{"compound": "vulcanite CuTe", "system": "neutral copper vacancy, supercell size: 32 atoms", "method": "r2SCAN+D3(BJ)", "average outward displacement of the defect's nearest neighbors [Å]": -0.081, "maximum host-atom displacement Δr_max [Å]": 0.201}
{"compound": "K2LiAgS2", "space_group": "P-4m2", "system": "rubidium substituting for potassium, substitution level 1/8", "method": "revPBE+D3(BJ)", "calculated largest energy gap near the Fermi level [eV]": 1.643, "calculated energy gap between occupied and unoccupied states [eV]": 1.643}
{"compound": "TaW6", "space_group": "I4/mmm", "method": "LDA (VWN)", "N(E) within ~0.4 eV of EF [states/eV per atom]": 0.422}
{"compound": "ReO3-type WO3", "system": "neutral oxygen vacancy, supercell size: 32 atoms", "method": "LDA", "remark": "doubtful: the moment doesn't fit the electron count, so bands are partly filled on this k-mesh", "total magnetization of the cell [Bohr magnetons]": 0.517, "maximum atom-resolved spin moment [Bohr magnetons]": 0.097}
{"compound": "HfTiO4", "space_group": "P-42_1m", "method": "AM05", "calculated direct gap Eg,dir [eV]": 2.404}
{"compound": "(100)-oriented LaAlO3 surface", "space_group": "I4/mcm", "system": "film 8.1 angstroms in thickness", "method": "LDA", "electron affinity [eV]": 2.81}
{"compound": "(010)-oriented Ge2Sb2Te5 surface", "space_group": "Cm", "system": "film 6.0 angstroms in thickness", "method": "PBEsol", "average nearest-neighbor distance [Å]": 2.753, "height difference between the highest and lowest nuclei in the film [Å]": 3.500, "closest atom–atom distance [Å]": 2.696}
{"compound": "K5Cl4Br", "space_group": "R-3m", "method": "PET-OMat-S+D3(BJ) (machine-learned potential)", "V/N [A^3/atom]": 31.7}
{"compound": "MgCd3Cu8", "space_group": "P-4m2", "method": "MACE-MPA-0 (machine-learned potential)", "polycrystalline shear wave velocity [km/s]": 2.093, "Debye temperature (elastic) [K]": 284.1}
{"compound": "(100)-oriented RuPb2 surface", "space_group": "P4_2/mnm", "system": "film 16.8 angstroms in thickness", "method": "r2SCAN+SOC", "E_vac − EF [eV]": 3.94}
{"compound": "(100)-oriented ScAlPAs surface", "space_group": "Pmn2_1", "system": "film 6.1 angstroms in thickness", "method": "HSEsol", "electron affinity [eV]": 3.64}
{"compound": "Ba2Ag2PBi", "space_group": "P-6m2", "method": "PBEsol", "length of lattice vector a [Å]": 4.708}
{"compound": "α-LiSiNO", "system": "neutral antisite lithium on the silicon sublattice, supercell size: 32 atoms", "method": "PW91", "remark": "doubtful", "total magnetization of the cell [Bohr magnetons]": 0.079, "maximum atom-resolved spin moment [Bohr magnetons]": 0.145}
{"compound": "Pt", "system": "neutral lattice vacancy, 27-atom supercell, referenced to the pure elements", "experimental value": "Pt (Fm-3m): vacancy formation energy = 34.3 kcal/mol", "method": "PBE", "defect formation enthalpy ΔHf [eV]": 0.70}
{"compound": "(100)-oriented Ca2Au2Pb surface", "space_group": "P4/mbm", "system": "film 3.9 angstroms in thickness", "method": "PET-OMAD-S (machine-learned potential)", "specific surface energy [J/m^2]": 0.83}
{"compound": "HgZnS2", "space_group": "Cm", "method": "PBE", "remark": "doubtful", "formation energy per atom [eV/atom]": -0.45}
{"compound": "ScIn2AlN4", "space_group": "Cmmm", "method": "PET-OMat-S (machine-learned potential)", "remark": "doubtful: the cell's symmetry or starting geometry may have kept it from a lower structure", "formation energy per atom [eV/atom]": -0.51}
{"compound": "WMoSSe3", "space_group": "Cm", "system": "neutral interstitial molybdenum, 24-atom supercell, referenced to the pure elements", "method": "MACE-MPA-0+D3(BJ) (machine-learned potential)", "defect formation enthalpy ΔHf [eV]": 1.90}
{"compound": "VTi3Si4", "space_group": "Pmmm", "method": "PBEsol", "N(E) within ~0.4 eV of EF [states/eV per atom]": 0.646}
{"compound": "alpha-cristobalite SiO2", "experimental value": "electronic permittivity = 2.2 (along c), refractive index = 1.487 (low-cristobalite, at 589 nm, 298 K, synthetic, mean index, white light, immersion), size of the birefringence = 0.003 (α-cristobalite, at 589 nm, approximate value)", "method": "PBE", "mean electronic dielectric constant ε∞": 2.220, "n∞ (orientational average)": 1.490, "signed birefringence (nε − nω)": -0.003}
{"compound": "KYS2", "space_group": "R-3m", "experimental value": "volume = 25.54 Å³/atom (293 K, diffraction)", "method": "PBE", "V/N [A^3/atom]": 26.2}
{"compound": "Mn2PAs", "space_group": "Pmc21", "system": "(010) surface, 5.9 Å film", "method": "PBEsol", "E_vac − EF [eV]": 3.85}
{"compound": "Sr2AuC", "space_group": "Cmcm", "system": "(001) surface, 10.0 Å film", "method": "PBEsol", "N(E) within ~0.2 eV of EF [states/eV per atom]": 0.990}
{"compound": "(100)-oriented Hg5Se4Te surface", "space_group": "I-4m2", "system": "film 6.6 angstroms in thickness", "method": "PBEsol+D3", "electron affinity [eV]": 4.28}